First-principles data

When a Se_S center in a sheet of tantalum(IV) sulfide (1 in 24) is calculated with DFT (PBEsol), the DOS near E_F (about ±0.4 eV) is 0.441 states/eV per atom. When zinc-blende aluminum nitride (110) (14.0 Å film) is calculated with DFT (PBE), the ⟨d_NN⟩ is 1.874 Å, the film thickness (nucleus to nucleus) is 12.44 Å and the minimum interatomic distance is 1.796 Å. When Al1 As1 Ga2 Sb2 (010) (Imm2, #44) (6.4 Å film) is calculated with DFT (PBEsol), the ⟨d_NN⟩ is 2.558 Å, the film thickness (nucleus to nucleus) is 4.852 Å and the minimum interatomic distance is 2.466 Å. When a sheet of NbS2 is calculated with DFT (PBEsol), the a is 3.299 Å and the z_max − z_min of the atomic positions is 3.115 Å. As measured, TaC (Fm-3m) has a volume of 11.04 Å³/atom (diffraction). We ran PET-MAD-S 1.6 (machine-learned potential) on zinc-blende tantalum monocarbide and found that its V/N is 14 Å³/atom. We ran DFT (PBEsol) on the indium gallium aluminum phosphide InGa2Al3P6 (Cm, #8) and found that its V/N is 21 Å³/atom. We ran PBE+D3 on ordered Cd0.5Zn0.5O (Cmmm, #65) and found that its E_f is -1.2 eV/atom. We ran PET-OMat-S (machine-learned potential) on a neutral Va_V center in rubidium vanadium sulfide Rb4VS4 (P-43m, #215) (36-atom cell, from the pure elements) and found that its formation energy is 1.7 eV. We ran SevenNet-0 (machine-learned potential) on the (110) surface of LiAlF4 (P-43m) (5.9 Å film) and found that its E_surf is 0.2 J m⁻². Experiment gives PdCoO2 (R-3m) a work function of 7.8 eV (single crystal, (0001) face, scanning tunnelling microscopy). We ran DFT (PBEsol) on the (11-20) surface of delafossite PdCoO2 (R-3m) (4.3 Å film) and found that its workfunction is 4.7 eV. We ran DFT (PBE) on Sc4InN5 (C2/m) (remark: doubtful: it includes the strain energy of another functional's geometry) and found that its E_f is -1.5 eV/atom. When a Cl_S center in antifluorite potassium sulphide (1 in 8) is calculated with DFT (r2SCAN) (remark: doubtful), the cell spin magnetic moment is 0.001 μB and the largest local magnetic moment (spin contribution) is 0.000 μB.